First-principles data

According to DFT-PBEsol, 2H-BaMnO3 in P63/mmc (remark: not the ground state) has a volumetric mass density of 5.906 g/cm^3, a mean nearest-neighbor separation of 2.089 Å, a lattice constant a of 5.671 Å, a cell length c of 4.851 Å and a Mn-site bond length averaged over the 6 nearest neighbours of 1.901 Å. In the lab, BaMnO3 (P63/mmc) shows a = 5.699, c = 4.815 Å (hexagonal). In the lab, BaMnO3 (β, hexagonal, P63/mmc) shows a density of 6.11 g/cm³ (X-ray density).

According to PBE+U, trigonal MnAs2O6 in P-31m has a largest local spin magnetic moment μ_spin of 4.556 μB.

At the SCAN level, tetragonal Hf2N in P42/mnm (at 4 GPa) shows a near-Fermi-level density of states (DOS, window half-width ≈ 0.2 eV) of 0.404 states/eV per atom.

According to DFT-PBEsol, a 2D sheet of Sn2Pb2P2IBr has a calculated E_gap of 0.76 eV.

At the non-SCC DFTB (tight binding) level, 6H-SiC in P63mc shows a volume of 10.5 Å^3/atom. Experiment gives it a volume of 10.36 Å³/atom (6-layer polytype, diffraction).

At the DFT-PBE level, monoclinic Cd2Sc2InGaO8 in C2/m (ε_biax = -2% in the (010) plane) shows a volume of 13.0 Å^3/atom.

At the DFT-PBE level, AuPb2Ga2 in Aea2 shows a volumetric mass density of 10.09 g/cm^3, a mean nearest-neighbor separation of 2.823 Å, a lattice constant a of 6.560 Å, a b-axis lattice constant of 6.721 Å, a cell length c of 11.21 Å and a Ga-site bond length averaged over the 4 nearest neighbours of 2.766 Å.

According to DFT (LDA), L10 TiAl (+2.4% (100) biaxial strain, out-of-plane dimension fixed) (remark: without LO-TO splitting) has a highest Γ-point phonon frequency of 286 cm-1.

At the PET-OMat-S (machine-learned potential) level, hexagonal YAg2Al3 in P6/mmm shows a volume of 19.3 Å^3/atom.

At the MS2 level, CrZrN2 in P4/mmm (remark: doubtful: it includes the strain energy of another functional's geometry) shows a ΔHf of -1.22 eV atom⁻¹.

According to PET-MAD-S 1.6 (machine-learned potential), tetragonal In2AlSbAs2 in I-4m2 has a bulk modulus B0 of 56 GPa.

According to DFT-PBE, trigonal Pb2SnSe3 in P-3m1 (at 2 GPa) has a lattice constant a of 4.303 Å, a cell length c of 10.55 Å, a volumetric mass density of 7.560 g/cm^3, a mean nearest-neighbor separation of 3.032 Å, a distance from lead to the closest atom in its first coordination shell of 3.062 Å and a first-shell Pb bond distance (max.) of 3.067 Å.